Task: estimate the HSE06@PBE result for Mo4S5Se3 in Pm (-2.4% biaxial strain in the (001) plane, other dimensions held).
Answer: calculated band gap 1.22 eV

Q: What does optB88-vdW give for VReS4 in P-3m1, No. 164?
A: The calculated band gap is 0.00 eV.

Task: estimate the GW (G₀W₀@PBE) result for ZrSiC2 in P63mc, No. 186.
Answer: calculated band gap 1.11 eV

Q: What does HSE give for BaGeO3 in P212121?
A: The calculated band gap is 5.47 eV.

Experimentally, unstrained RuAl (Pm-3m) has a band gap of 0 eV (metallic, no gap).
Q: What does GGA-PBEsol give for B2 RuAl in Pm-3m (-1.5% biaxial strain in the (001) plane)?
A: The calculated band gap is 0.00 eV.

Q: What does HSE give for H4MnO2Br2 in C2/m, No. 12 (uniaxially strained by +3% along [010]) (remark: not the ground state)?
A: The calculated band gap is 4.46 eV.

In the lab, Fe2O3 (hematite, R-3c) shows a band gap of 2.2 eV (direct).
Q: What does LAK give for hematite (diiron trioxide) (FM state)?
A: The calculated band gap is 0.69 eV.

Experimentally, In0.5Al0.5P (zincblende random alloy, F-43m) has a smallest direct gap of 2.6 eV (film, low-temperature optical absorption).
Q: What does HSE give for CuPt-ordered InAlP2?
A: The calculated band gap is 2.06 eV.

Task: estimate the HSE result for MgMnF4 in Cmmm (+3% uniaxial strain along [010], other dimensions held).
Answer: calculated band gap 5.09 eV

Experiment gives unstrained Y2O3 (Ia-3) a band gap of 5.6 eV (approximate value).
Task: estimate the LDA result for yttrium sesquioxide (Y2O3) in Ia-3, No. 206 (in the In2O3 lattice).
Answer: calculated band gap 4.52 eV

Task: estimate the HSE result for a nanosheet of HfZrSe4 (uniaxially strained by -3% along a shortest lattice vector).
Answer: calculated band gap 0.76 eV

Task: estimate the r²SCAN result for Zn2Ga2O5 in P63/mmc, No. 194.
Answer: calculated band gap 1.47 eV

Task: estimate the HSE result for BaCdF4 in R-3m, No. 166.
Answer: calculated band gap 5.99 eV

When ZrO2 (P42/nmc) is measured, the band gap is 5.8 eV (tetragonal).
Q: What does HSE06@PBE give for tetragonal zirconium(IV) oxide?
A: The calculated band gap is 6.07 eV.

Measurements on SrTiO3 (cubic perovskite, Pm-3m) at ambient pressure find a band gap of 3.2 eV.
Q: What does GW (G₀W₀@PBE) give for tausonite (strontium titanium trioxide) (under an applied pressure of 8 GPa)?
A: The calculated band gap is 3.34 eV.

Q: What does GGA-PBE give for CaPbO3 in Pm-3m?
A: The calculated band gap is 0.00 eV.

Task: estimate the GW (G₀W₀@PBE) result for Na3Cl2Br in P-6m2, No. 187 (under biaxial strain of +3% in the (0001) plane, other dimensions fixed).
Answer: calculated band gap 6.47 eV

Q: What does HSE06@PBE give for Tl2SeBr6 in Fm-3m, No. 225?
A: The calculated band gap is 2.40 eV.

Task: estimate the GGA-PBE result for Hg3CdS2Te2 in P4/mmm, No. 123.
Answer: calculated band gap 0.00 eV

Q: What does PW91 give for Sc2Ni2N3Cl3 in P-6m2, No. 187?
A: The calculated band gap is 0.00 eV.

Experiment gives HfSe2 (1T) at ambient pressure a band gap of 1.1 eV (indirect).
Task: estimate the HSE06@PBE result for hafnium(IV) selenide (HfSe2) in P42/nmc, No. 137 (under an applied pressure of 2 GPa).
Answer: calculated band gap 0.91 eV

Measurements on HfO2 (amorphous) find a band gap of 5.7 eV (electron energy loss spectroscopy).
Q: What does WC give for hafnium(IV) oxide (HfO2) in P42/nmc, No. 137?
A: The calculated band gap is 4.52 eV.

Q: What does mBJ give for HfZr2TiO8 in I-42m, No. 121?
A: The calculated band gap is 4.38 eV.

Q: What does LDA give for Na2ScBiSb in P4/nmm, No. 129 (under an applied pressure of 2 GPa)?
A: The calculated band gap is 0.00 eV.

Q: What does r²SCAN give for Ba4Sb3 in I-43d, No. 220?
A: The calculated band gap is 0.00 eV.

Q: What does LDA give for LiBiGe2O6 in P4/mmm, No. 123?
A: The calculated band gap is 0.41 eV.

Task: estimate the GGA-PBE result for In2AlBN4 in P3m1 (at 8 GPa).
Answer: calculated band gap 0.76 eV

Experimentally, Al2SiO5 (kyanite, P-1) at ambient pressure has a band gap of 9.4 eV (300 K, normal-incidence specular reflectance).
Task: estimate the HSEsol result for kyanite (Al2SiO5) (under an applied pressure of 1.5 GPa).
Answer: calculated band gap 7.70 eV

Task: estimate the PBEsol+D3(BJ) result for BaSrAu10 in P6/mmm, No. 191 (uniaxially strained by -1.6% along [0001]).
Answer: calculated band gap 0.00 eV

Task: estimate the WC result for a sheet of CdI2 (+0.75% biaxial strain in its plane).
Answer: calculated band gap 2.56 eV

Q: What does PBE0 give for KCuTiN2 in P-4m2, No. 115 ((001) in-plane biaxial strain of -0.5%)?
A: The calculated band gap is 2.80 eV.

Q: What does HSE give for In5Cl9 in R-3c, No. 167?
A: The calculated band gap is 3.63 eV.